Simulation summary

Fe2As (P4/nmm, no. 129) was studied in rVV10, where its bulk modulus B0 equals 134 GPa. Measurements on it find a bulk modulus of 168.6 GPa (high-pressure synchrotron X-ray diffraction).
CeRhAs (Pnma, no. 62) was studied in r2SCAN+D3, Reuss's bound, as under hydrostatic pressure, where its bulk modulus B0 equals 93 GPa. As measured, it has a bulk modulus of 70 GPa (250 K, synchrotron powder XRD in a diamond anvil cell to 2.5 GPa).
rock salt PbTe (Fm-3m, no. 225) was studied in r2SCANh, where its bulk modulus B0 equals 43 GPa. Experiment gives it a bulk modulus of 41 GPa (cubic, 293 K, polycrystal average from single-crystal data).
antiferroelectric orthorhombic PbHfO3 was studied in revPBE, where its bulk modulus B0 equals 104 GPa. In the lab, it shows a bulk modulus of 142 GPa (orthorhombic perovskite).
dimorphite (As4S3) (Pnma) was studied in PBE+D3, where its bulk modulus B0 equals 12 GPa. In experiments on it, the bulk modulus is 17 GPa (dimorphite, isothermal, static compression).
Within revTPSS, CsCl-type TlBr is found to have a bulk modulus B0 of 24 GPa. As measured, it has a bulk modulus of 21.3 GPa (CsCl type, 300 K, isothermal, converted from adiabatic value).